Simulation summary

chalcopyrite InGaP2, (110) face, 4.0 Å thick layer; HSE06@PBE; calculated band gap: 2.50 eV [measured: bulk InGaP2 (alloy, F-43m): band gap 1.9 eV (295 K)]
CoCuSn2 in No. 164, (11-20) face, 7.9 Å thick layer; LDA; calculated band gap: 0.00 eV
InGaSe2 in No. 164, sheet, 4 layers thick; HSE06@PBE; calculated band gap: 1.33 eV
hcp Cd in No. 194, (10-10) face, 7.6 Å thick layer; r2SCAN+rVV10; calculated band gap: 0.00 eV [measured: bulk Cd (P63/mmc): band gap 0 eV (a metal, no gap)]
hexagonal diamond Si in P63/mmc, (0001) surface, 19.1 Å film, hydrogen-capped; SCAN; calculated band gap: 0.87 eV [measured: bulk Si (4-layer polytype, P63/mmc): band gap 1.2 eV (optical transmission)]
MgC2 in No. 139; SCAN; calculated band gap: 2.12 eV
CdS in No. 194, (10-10) face, 9.9 Å thick layer; HSE06@PBE; calculated band gap: 1.42 eV [measured: bulk CdS (greenockite, P63mc): band gap 2.4 eV]
pyrite-type PtBi2 in No. 205, (001) face, 13.4 Å thick layer; PBEsol; calculated band gap: 0.00 eV [measured: bulk PtBi2 (β, Pa-3): band gap 0 eV (a metal, no gap)]
InGa3P4 in No. 156, (11-20) face, 5.9 Å thick layer; HSE06@PBE; calculated band gap: 1.79 eV
BiSbSe3 in R3m, sheet, 1 layer; LDA; calculated band gap: 0.58 eV
HfCd in No. 129, (110) face, 6.4 Å thick layer; r2SCAN+D3(BJ); calculated band gap: 0.00 eV
InGaSSe, sheet; LDA; calculated band gap: 1.88 eV
Sb2InP3 in P-6m2, (11-20) surface, 6.9 Å film; PBEsol; calculated band gap: 0.00 eV
Y2Sc2AlInN6 in No. 5; PBE0; calculated band gap: 2.92 eV
HfZr2TiN2 in Amm2, (010) surface, 7.7 Å film; vdW-DF-C09; calculated band gap: 0.00 eV
CaIn2 in P63/mmc, (11-20) surface, 4.9 Å film; r2SCAN; calculated band gap: 0.00 eV
Li2HCl in R-3m, (11-20) surface, 8.3 Å film; r2SCAN; calculated band gap: 4.17 eV
Sr2AuC in Cmcm, (001) surface, 7.5 Å film; PBEsol; calculated band gap: 0.00 eV
Al2AsSb in No. 156, (11-20) face, 6.3 Å thick layer; HSE06@PBE; calculated band gap: 1.11 eV
YIn2N3 in No. 71, (001) face, 10.0 Å thick layer; vdW-DF-C09; calculated band gap: 0.00 eV
MnSe in No. 225, (001) face, 12.8 Å thick layer; PBE; calculated band gap: 0.00 eV [measured: bulk MnSe (NaCl type, Fm-3m): band gap 2.5 eV]
CuPt-ordered InGaSb2; PBE0+D4; calculated band gap: 0.77 eV [measured: Ga0.5In0.5Sb (alloy, F-43m): band gap 0.43 eV]
InGaBi2 in No. 115, (001) face, 4.7 Å thick layer; LDA; calculated band gap: 0.00 eV
BiSbTe3 in No. 160, sheet, layer count 1; HSE06@PBE; calculated band gap: 1.22 eV
In3Al3AsP2Bi3 in No. 8; r2SCAN+rVV10; calculated band gap: 0.00 eV
Cd3Ag5Zn8 in Pm-3m; PBEsol; calculated band gap: 0.00 eV
CoCl3 in No. 193; HSE06; calculated band gap: 2.97 eV
Cd2TiSnO6 in No. 146; PBE; calculated band gap: 2.23 eV
half-Heusler TiPtGe in No. 216, (110) face, 8.4 Å thick layer; PBEsol (remark: doubtful: the gap is so narrow that the bands may be crossed or inverted); calculated band gap: 0.04 eV
AlBN2 in No. 115; LDA; calculated band gap: 2.98 eV
In3AlP3Sb in No. 25; PBEsol; calculated band gap: 0.30 eV
In2GaAlN4 in No. 160, (11-20) face, 8.3 Å thick layer; PBEsol; calculated band gap: 0.62 eV